Calculated properties

[DFT (LDA)] Fe1 Pt1 Sb2 Ti2(110) [I-42d], 6.4 Å thick: calculated band gap = 0.2 eV
[DFT (LDA)] B2 C1 Pu1 [R-3m]: calculated band gap = 0.0 eV [experimental value: band gap 0 eV (a metal, no gap)]
[vdW-DF2] ordered InP0.5As0.25Sb0.25(11-20) [P3m1], 6.4 Å thick: calculated band gap = 0.8 eV
[optB86b-vdW] In2 Mg6 N1 [Fm-3m]: calculated band gap = 0.0 eV
[DFT-PBEsol] CoCu2 [P-6m2], (11-20) surface, 6.2 Å film: calculated band gap = 0.0 eV
[rev-vdW-DF2] Al3 Rh1 S6 [R-3]: calculated band gap = 1.0 eV
[TM] Cu2 Mg1 Sr1 Zn2 [P-3m1]: calculated band gap = 0.0 eV
[HISS+SOC] Li1 Pd1 Sc1 Sn1(110) [F-43m], 11.4 Å thick: calculated band gap = 0.0 eV
[HSE12s] Zr2ZnAl [Amm2], (010) surface, 10.1 Å film: calculated band gap = 0.0 eV
[hybrid DFT (HSE06)] Pb4S3Se [Pmmn], (001) surface, 16.8 Å film: calculated band gap = 1.5 eV
[mTASK] K1 Sb1 Sr1(11-20) [P63/mmc], 11.5 Å thick (remark: doubtful): calculated band gap = 2.3 eV
[HSE12s] lithium peroxide(110) [Pnma], 7.9 Å thick: calculated band gap = 4.5 eV [experimental value: bulk LiO (P63/mmc): optical gap 3.0 eV (powder, 295 K, UV/Vis diffuse reflectance)]